Benchmark for HfPtSi (Pnma)

### Volume
| source | value | notes |
|---|---|---|
| measured | 15.91 Å³/atom | diffraction |
| hybrid DFT (HSE06) | 15.99 Å³/atom | calculated |
| DFT (r2SCAN) | 16 Å³/atom | calculated |
| DFT (PBE) | 16.28 Å³/atom | calculated |
| vdW-DF-cx | 16.02 Å³/atom | calculated |
| MACE-MPA-0 (machine-learned potential) | 16.26 Å³/atom | calculated |
| DFT (LDA) | 15.48 Å³/atom | calculated |
| DFT (PBEsol) | 15.75 Å³/atom | calculated |
| SevenNet-l3i5 (machine-learned potential) | 16.29 Å³/atom | calculated |
| r2SCAN+SOC | 15.95 Å³/atom | calculated |
| AM05 | 15.76 Å³/atom | calculated |
| BEEF-vdW | 16.29 Å³/atom | calculated |
| PET-OMat-S+D3(BJ) (machine-learned potential) | 15.71 Å³/atom | calculated |
| PET-OMat-S (machine-learned potential) | 16.2 Å³/atom | calculated |
| vdW-DF3-opt1 | 15.9 Å³/atom | calculated |